According to r2SCAN meta-GGA, AgZn$_2$GaTe$_4$ [#121] has an incompressibility of 48 GPa.
At the r2SCAN meta-GGA level, the (0001) surface of Mg3Pt5B [P63/mcm] (remark: perhaps lowered by a distortion) shows a γ$_{surf}$ of 1.16 J/m².
At the HSEsol level, Cu$_{16}$Zn$_7$InSn$_8$PTe$_7$Se$_{24}$ [#8] shows a calculated bandgap of 0.57 eV.
At the HSE06 hybrid DFT level, Mg5PdCd4Si10P20 [I-4] shows a calculated bandgap of 0.69 eV.
According to HSE06, of the electrons alone, at long wavelengths, MgNiO$_2$ [#83] has a refractive index of 1.996 and a n$_{max}$ − n$_{min}$ of 0.034.
According to HSE06 hybrid DFT, HgZn$_6$O$_7$ [#173] has a net magnetization of 0.00 Bohr magnetons per atom.
According to r2SCAN meta-GGA, Hf$_4$H [#156] has a net magnetization of 0.08 Bohr magnetons per atom.
At the r²SCAN+rVV10 level, the (001) surface of SrSnAs2 [C2/c] shows a γ$_{surf}$ of 0.69 J/m².
At the r²SCAN+rVV10 level, Sn$_4$TeS$_3$ [#6] shows an incompressibility of 31 GPa.
According to r2SCAN meta-GGA, the RaSn$_2$O$_5$(001) surface [#64] (remark: the crystal distorts in a learned potential) has an electron affinity E$_{ea}$ calculated with a semilocal XC functional of 3.46 eV and an E$_{vac}$ − E$_{VBM}$ (semilocal DFT) of 5.62 eV.
At the r²SCAN+rVV10 level, the Ac$_3$SnC(100) surface [#221] shows a γ$_{surf}$ of 0.71 J/m².
According to r2SCAN meta-GGA, Cs$_8$Zn$_8$Mo$_{12}$O$_{47}$(O$_2$) [#1] has a net magnetization of 0.00 Bohr magnetons per atom.
At the r²SCAN+rVV10 level, the (0001) surface of GaGeTe [R-3m] shows an ionisation energy of 5.20 eV.
In the lab, Ca2PbO4 (Pbam) shows an optical gap of 2.94 eV (from a Tauc plot, at an unstated temperature, by diffuse reflectance, on a powder). At the HSE06 hybrid DFT level, Ca2PbO4 [Pbam] shows a calculated bandgap of 2.74 eV.
At the r2SCAN meta-GGA level, SrRu$_2$As$_2$ [#139] shows a modulus of rigidity (G) of 43 GPa and an elastic modulus of 110 GPa.
At the DFT (PBEsol) level, Y3NiSb3 [P4/nmm] shows a density ρ of 6.52 g/cm3, an energy relative to competing phases of 40 meV per atom and a DOS at E$_F$ of 0.23 per eV per atom.
At the r2SCAN meta-GGA level, the GaTi$_3$N$_3$(001) surface [#129] shows a WF of 3.94 eV.
According to r²SCAN+U+rVV10, Na$_4$Fe$_5$O$_{10}$ [#2] has a density ρ of 4.22 g/cm3 and an energy relative to competing phases of 26 meV per atom.
At the HSE06 hybrid DFT level, MgIn2(P2S6)2 [P2] shows a calculated band-gap energy (incl. SOC) of 2.79 eV.
According to r²SCAN+rVV10, GeSbTe3 [R3m] has an energy of exfoliation of 23.6 meV Å⁻² and an exfoliation energy excluding the vdW contribution of 7.7 meV Å⁻².
At the r²SCAN+rVV10 level, In$_4$Al$_4$SbAs$_7$ [#3] shows a net magnetization of 0.00 Bohr magnetons per atom.
According to r2SCAN meta-GGA, Co$_{12}$PdCu$_2$ [#12] has a modulus of rigidity (G) of 86 GPa and an elastic modulus of 225 GPa.
According to r2SCAN meta-GGA, Rh$_3$ZnGeTe [#129] has an incompressibility of 50 GPa.
At the r2SCAN meta-GGA level, the TiSi$_2$N$_4$(11$\bar{2}$0) surface [#148] shows an ionisation energy of 6.19 eV.